cubic MnNaH<sub>3</sub> (No. 221) by DFT-r2SCAN → current spin polarization P (maximized over direction) 0.0 %, maximum altermagnetic spin splitting 0.00 eV, avg. altermagnetic splitting ΔE<sub>avg</sub> 0.000 eV
LuCdSbTe (P3m1) by DFT-HSE06 → theoretical bandgap 1.1 eV
triclinic NH<sub>4</sub>HPCl<sub>3</sub> (No. 2), element: Cl by r2SCAN+D4 → principal component of the electric field gradient at the chlorine nucleus 26.59 10²¹ V/m², η<sub>Q</sub>(Cl) 0.15, magnitude of the quadrupole coupling constant (QCC) of ³⁵Cl 52.53 MHz, ³⁵Cl NQR frequency 26.36 MHz
LiMn2VO6 (R3) by r2SCAN+rVV10 → ΔH<sub>f</sub> -2.3 eV atom⁻¹
V2Bi (I4/mmm) by DFT-r2SCAN → volume per atom 20 Å³ per atom
orthorhombic InYF<sub>6</sub> (No. 38) by DFT-r2SCAN → volume per atom 11 Å³ per atom
NaSrBi (P-62m) by r2SCAN+rVV10 → magnetization M 0.0 μB per atom
rhombohedral CoNaCs<sub>3</sub>H<sub>6</sub> (No. 166) by DFT-r2SCAN → volumetric mass density 3.11 g/cm³, cohesive energy E<sub>c</sub> 2.19 eV atom⁻¹, density of states at the Fermi level 0.25 per eV per atom
monoclinic BiTlF<sub>4</sub> (No. 11) by DFT-r2SCAN → theoretical direct gap E<sub>g</sub>^dir 4.18 eV
Na2MgI4 (I-4) by diffusion Monte Carlo on cohesion (with LDA's fixed nodes) → atomisation energy per atom calculated with diffusion QMC 2.65 eV atom⁻¹
rhombohedral Ag<sub>3</sub>TlS<sub>2</sub> (No. 166) by DFT-HSE06 → volume per atom 31 Å³ per atom; vs measured: Ag3TlS2 (Pbcn): volume 21.01 Å³/atom (diffraction)
rhombohedral Bi<sub>3</sub>Ag<sub>5</sub>O<sub>12</sub> (No. 148) by DFT-r2SCAN → magnetization M 0.0 μB per atom
orthorhombic FeLiN (No. 62) by a learned potential, on a structure that the potential relaxed and DFT didn't → volume of the MLFF-optimized structure without DFT optimization 9.74 Å³ per atom, formation energy from a machine-learning potential on its own relaxed structure without DFT relaxation -0.267 eV atom⁻¹, machine-learned force field energy above the hull of competing phases (MLFF-optimised geometry, not optimised by DFT) 48 meV atom⁻¹
monoclinic Cu<sub>2</sub>UO<sub>10</sub>P<sub>2</sub> (No. 12) by DFT-r2SCAN → volume per atom 13 Å³ per atom
triclinic Mo<sub>2</sub>Cr<sub>9</sub>Li<sub>5</sub>O<sub>19</sub> (No. 1) by r2SCAN+U → maximum on-site magnetic moment 2.44 μB, saturation magnetization 0.00 T, energy gain of the FM state over the most stable alternative spin configuration -112 meV per magnetic atom
tetragonal MnLaSi<sub>3</sub> (No. 107) by DFT-r2SCAN → maximum on-site magnetic moment 2.56 μB, saturation magnetization 0.30 T, spin polarization ratio at the Fermi energy (absolute value) 41 %, energy gain of the FM state over the most stable alternative spin configuration 9.4 meV per magnetic atom